DFT-PBE predicts that ordered Si0.5Ge0.375Sn0.125 [P1] has a unit-cell edge length a of 4.043 Å, a b lattice parameter of 7.010 Å and a unit-cell edge length c of 7.015 Å.
HSE06@PBE gives a two-dimensional crystal of ordered GeS0.5Se0.5 [P21/m] (3-layer stack) a calculated lowest direct band-gap energy E_dir of 1.592 eV. In the lab, bulk GeS0.5Se0.5 (alloy, Pnma) shows a smallest direct gap of 1.38 eV (polarised absorption and photoreflectance).
DFT (LDA) gives 4Hb-TaSe2 a DOS near EF (about ±0.4 eV) of 0.562 states/eV per atom.
DFT-PBEsol predicts that a neutral sulfur antisite on the tungsten site (S_{W}) in a sheet of WS2 (supercell size: 36 atoms, chemical potential limit: W-rich) (remark: doubtful: it includes the strain energy of another functional's geometry) has a defect formation energy of 7.01 eV.
DFT-PBEsol gives a molybdenum-on-niobium substitution (Mo_{Nb}) in Ti2NbN3 [I4/mmm] (substitution level 1/5) a unit-cell edge length a of 3.017 Å, a unit-cell edge length c of 12.78 Å, a doped-site bond distance d_avg, averaged over the 6 nearest neighbours of 2.157 Å and a relative change in volume per atom of -0.491 %.
PET-MAD-S 1.6+D3(BJ) (machine-learned potential) gives a (11-20)-oriented ordered Ga0.8Al0.2P surface [R3m] (7.7 Å thin film) a surface energy γ of 1.06 J/m^2.
DFT-PBE predicts that a (11-20)-oriented Ti2Sn surface [P63/mmc] (9.4 Å thin film) has a workfunction of 3.98 eV.
DFT-r2SCAN gives a neutral nitrogen-site vacancy (V_{N}) in a sheet of AlN (cell size N_atoms = 32) an E_vac − E_VBM of 2.77 eV.
DFT-PBEsol gives a (11-20)-oriented CdMnSSe surface [R3m] (5.7 Å thin film) (remark: not the ground state) an average distance from each atom to its closest neighbor of 2.506 Å, a slab thickness between the outermost nuclei of 4.060 Å and a closest atom–atom distance of 2.384 Å.
DFT-PBE gives P substituting for S (next to 1 Ca and 3 Cd) in CdHgCa2S4 [P3m1] (1 in 16) a unit-cell edge length a of 4.377 Å, a unit-cell edge length c of 13.96 Å, a doped-site bond distance d_avg, averaged over the 4 nearest neighbours of 2.679 Å and a relative change in volume per atom of 0.324 %.
DFT-PBEsol gives a neutral molybdenum-site vacancy (V_{Mo}) (site 1 of 2) in MoN [P63/mmc] (supercell size: 32 atoms, chemical potential limit: Mo-rich) a defect formation energy of 1.51 eV.
DFT-PBEsol gives a (010)-oriented NiAuSn8 surface [C222] (5.7 Å thin film) (remark: doubtful: the k-mesh, or the interpolation on it, may be too coarse) a DOS near EF (about ±0.2 eV) of 0.191 states/eV per atom.
DFT (LDA) gives a zinc-on-indium substitution (Zn_{In}) in AgInTe2 [R-3m] (substitution level 1/7) (remark: doubtful: it includes the strain energy of another functional's geometry) a substitution energy of 0.54 eV.
AM05 gives InGa2AlO6 [R3] an enthalpy of mixing ΔH_mix from the R3 end members In3AlO6 and Ga3AlO6 of 18.78 meV per atom.
DFT-PBE gives a tantalum-on-zirconium substitution (Ta_{Zr}) in ZrSiC2 [P63mc] (substitution level 1/8) (remark: doubtful: it includes the strain energy of another functional's geometry) a substitution energy of 0.57 eV.
DFT-PBE gives rock salt YAs a V/N of 24.7 A^3/atom. When YAs (Fm-3m) is measured, the volume is 24.21 Å³/atom (diffraction).
DFT-PBEsol predicts that a (110)-oriented IrNiGeSi surface [Pmm2] (4.5 Å thin film) has a surface energy γ of 1.26 J/m^2.
DFT-PBE gives Fe5Ni [R-3m] a V/N of 13.8 A^3/atom.
revTPSS predicts that a (0001) film of SiO2 (about 9 Å thick) has an E_vac − E_CBM of 4.45 eV.
DFT-PBE gives a (11-20)-oriented WC-type TaC surface (9.1 Å thin film) (remark: doubtful: it includes the strain energy of another functional's geometry) a surface energy γ of 2.64 J/m^2. In experiments on TaC (phase not stated), the mean surface energy is 1.29 J/m² (1373 K).
DFT-PBE gives a (001)-oriented TiO2 surface [Pnma] (13.6 Å thin film) an E_vac − E_CBM of 4.10 eV. In experiments on TiO2 (rutile, P42/mnm), the electron affinity is 4 eV.
MACE-MPA-0 (machine-learned potential) predicts that Al3Ga5As8 [Cm] has a V/N of 23.5 A^3/atom.
SevenNet-l3i5 (machine-learned potential) predicts that K2PbPCl [Cmmm] (remark: doubtful: it relaxed to a cell whose proportions differ from the given one's by over 8%) has a GH of 8.72 GPa, an E_Hill of 23.23 GPa, a ν_VRH of 0.332, a longitudinal sound velocity vl (polycrystalline) of 3.216 km/s, an aggregate shear-wave velocity VS of 1.613 km/s and an elastic Debye temperature θD of 164.9 K.
DFT-PBEsol predicts that the (111) surface of vacancy-ordered double perovskite Rb2PdCl6 [Fm-3m] (11.4 Å film) has a calculated lowest direct band-gap energy E_dir of 1.375 eV.